Ti2Si2O7 (C2/m), neutral titanium monovacancy, Ti-rich growth conditions by r²SCAN+U => defect formation enthalpy ΔHf 4.25 eV
La3Sb2Te3 (P63/mcm), face: (0 0 1) by GGA-PBEsol => relative area of the {001} form in the equilibrium morphology 23 %
lanthanum aluminum telluride La4AlTe3 (Pm-3m), (100) slab by RPBE => nitrogen adsorption energy calculated with the RPBE functional -1.19 eV
ScAsO3 (R-3) by r²SCAN => V/N 15.3 Å^3/atom
Cs3B3Te2Se4 (C2/c) by r²SCAN+rVV10 => area-weighted mean surface energy from the Wulff construction 0.20 J/m2, Wulff area ratio A_{hkl}/A_total for the dominant form 24 %, Wulff shape flatness 1.07, elongation of the equilibrium crystal shape 1.05, Wulff shape sphericity Ψ 0.93, E_f of a 5 nm nanoparticle -0.606 eV per atom
lanthanum titanium oxide La4Ti3O12 (R-3), neutral oxygen monovacancy by r²SCAN => change in net spin moment caused by a single vacancy 0.00 μ_B
Ba3Zr2TiO9 (P-3m1) by HSE => theoretical band gap Eg 4.09 eV
Ac2SiCl2 (P-3m1) by HSE => theoretical direct gap Eg^dir 1.08 eV, theoretical band gap in the presence of spin-orbit coupling 0.98 eV
Na3AuGa4Si8O24 (P2) by r²SCAN => total magnetic moment per atom 0.00 Bohr magnetons per atom
orthorhombic LaLuO3 by HSE => theoretical band gap Eg 6.34 eV [observed: optical gap 5.6 eV (at an unstated temperature, on a single crystal)]
CuGe2SiSbTe (P3m1), (0001) slab by r²SCAN+rVV10 => surface energy σ 0.51 J/m2
lithium yttrium copper selenide LiY2CuSe4 (Pmc21) by r²SCAN => Eb (hydrogenic acceptor) 63.7 meV, effective acceptor Bohr radius aA 8.1 Å, hydrogenic donor ionization energy ED 116.0 meV, orbit radius of a donor electron in the hydrogenic model 4.4 Å, ε_static (point-charge screening) 14.0
magnesium iron oxide MgFe2O4 (P2/c) by HSE => theoretical direct gap Eg^dir 3.39 eV
Tl8TiO6 (R-3) by HSE => theoretical band gap Eg 1.32 eV
CoCrO3 (R-3) by r²SCAN+U => V/N 9.1 Å^3/atom
Sc2(CN2)3 (P63/mcm) by r²SCAN => volumetric mass density 2.29 g/cm3, energy above the lowest-energy combination of other phases 29 meV atom⁻¹, cohesive energy per atom 6.26 eV per atom
niobium manganese cobalt silicide NbMnCo3Si (R3m), (10-14) slab by r²SCAN => surface energy σ 2.66 J/m2
Ga5TiO9F (C2/m) by rev-vdW-DF2 => volumetric mass density 5.29 g/cm3, energy above the lowest-energy combination of other phases 48 meV atom⁻¹
cesium mercury tin sulfide Cs2HgSnS4 (P2/c) by r²SCAN+rVV10 => V/N 33.1 Å^3/atom
titanium osmium iridium silicide Ti3Os2Ir2Si (Pn-3m) by r²SCAN => maximum on-site magnetic moment 0.22 μ_B, μ0M 0.11 T, absolute DOS spin polarization at EF 29 %
Co3Si4O10(OH)2 (P-1) by r²SCAN+U+rVV10 (remark: the magnetic order is undecided) => total magnetic moment per atom 0.43 Bohr magnetons per atom
BeSiO3 (Ibam) by r²SCAN => self-trapping energy of the hole polaron 0.63 eV, hole polaron level above the VBM 2.11 eV
Zr10Pb3B16 (P3m1) by r²SCAN => Wulff area ratio A_{hkl}/A_total for the dominant form 83 %, area-weighted mean surface energy from the Wulff construction 0.62 J/m2
rubidium cerium titanium oxide Rb2Ce2Ti3O10 (Cmce) by HSE (remark: the magnetic order is undecided) => maximum on-site magnetic moment 0.94 μ_B, μ0M 0.00 T, energy of the lowest non-ferromagnetic order relative to the ferromagnetic state 0.0 meV per magnetic atom
Ag4PbBi2CdCr16O56 (I4) by r²SCAN => volumetric mass density 4.20 g/cm3, energy above the lowest-energy combination of other phases 23 meV atom⁻¹, cohesive energy per atom 4.50 eV per atom
Ac3AuSiSe7 (P63) by r²SCAN+rVV10 => bulk modulus 57 GPa
Mn2FeNiB4 (P-1) by r²SCAN => V/N 8.2 Å^3/atom
NaZr4Cu2Si4P2Se2Cl (I4/mmm) by r²SCAN+rVV10 => E_f -1.10 eV per atom
intermetallic CeNi3 (Pmma) by r²SCAN+rVV10 => volumetric mass density 9.13 g/cm3, energy above the lowest-energy combination of other phases 48 meV atom⁻¹, cohesive energy per atom 5.05 eV per atom, density of states at the Fermi level 0.79 per eV per atom
barium titanium oxide BaTi2O5 (C2) by GGA-PBEsol => V/N 12.5 Å^3/atom [observed: volume 12.70 Å³/atom (293 K, diffraction)]
RbKSeO3 (P-3m1), nitrogen on the oxygen site by the study of a defect (r²SCAN, against HSE06's band edges) => classical carrier capture barrier ΔEb 1.64 eV, E_peak of the acceptor emission 2.22 eV, defect formation energy for a midgap Fermi level, minimized over the allowed atomic chemical potentials 3.71 eV
CeMnSi (P4/nmm) by r²SCAN => theoretical band gap Eg 0.00 eV